Simulation summary

Crystal, Space group, Functional, Cell volume per atom [A^3/atom], measured
Ca3Ag2Au, Cmmm, r2SCAN meta-GGA, 24, -
NdNi2Sn2, P4/nmm, r2SCAN meta-GGA, 20, NdNi2Sn2 (I4/mmm): volume = 19.69 Å³/atom (diffraction)
La4Mg5Ge6, Cmc21, r2SCAN meta-GGA, 25, "volume = 24.43 Å³/atom (296 K, diffraction)"
BaAg6Te4, Cm, r2SCAN+rVV10, 27, -
ThCr2Si2-type TlCo2S2, I4/mmm, r2SCAN meta-GGA, 19, volume = 18.13 Å³/atom (diffraction)
Hf4TaC5, I4/m, r2SCAN meta-GGA, 12, -
ZrZnGe, I4/mmm, r2SCAN meta-GGA, 17, -
CaPd(CO3)2, R-3, r2SCAN meta-GGA, 11, -